{"compound": "SrTe2", "space_group": "I4/mcm", "method": "GW (G0W0@PBE)", "calculated smallest direct gap [eV]": 2.181}
{"compound": "ordered In0.5Ga0.5S", "space_group": "R3m", "method": "PBE0@PBE", "calculated smallest direct gap [eV]": 2.264}
{"compound": "H2NaO2Rb", "space_group": "Pm", "system": "biaxial ε∥ = +2%, (001) plane", "method": "GW (G0W0@PBE)", "calculated smallest direct gap [eV]": 5.219}
{"compound": "Zr3GeO8", "space_group": "P2/m", "system": "on the lattice of Sn3GeO8", "method": "HSE06 hybrid DFT", "calculated smallest direct gap [eV]": 4.044}
{"compound": "wurtzite InP", "space_group": "P63mc", "method": "r2SCANh", "calculated smallest direct gap [eV]": 1.444, "observed": "InP (P63mc): band gap = 1.42 eV (nanostructure, 300 K, photoluminescence)"}
{"compound": "ordered W0.5Mo0.5Te2", "space_group": "P-6m2", "method": "GW (G0W0@LDA)", "calculated smallest direct gap [eV]": 1.334}
{"compound": "Li2GeTeO6", "space_group": "R3", "system": "on the lattice of Li2ZrTeO6", "method": "HSE06 hybrid DFT", "calculated smallest direct gap [eV]": 2.104, "observed": "unstrained Li2GeTeO6 (R3): band gap = 4.65 eV (powder, diffuse reflectance)"}
{"compound": "geikielite (MgO3Ti)", "method": "GW (G0W0@PBE)", "calculated smallest direct gap [eV]": 5.718, "observed": "band gap = 3.7 eV (geikielite)"}
{"compound": "cubic CsPbBr3", "space_group": "Pm-3m", "system": "+1.5% biaxial strain in the (111) plane", "method": "HSE06@PBE", "calculated smallest direct gap [eV]": 1.919}
{"compound": "Al3Ga3N4P2", "space_group": "Cm", "method": "HSE06@PBE", "calculated smallest direct gap [eV]": 3.502}
{"compound": "ordered Hf0.25Zr0.75O2", "space_group": "P-4m2", "method": "vdW-DF-cx", "calculated smallest direct gap [eV]": 4.006}
{"compound": "Al2GaInN4", "space_group": "P3m1", "system": "biaxial ε∥ = -1%, (11-20) plane", "method": "HSE06@PBE", "calculated smallest direct gap [eV]": 2.091}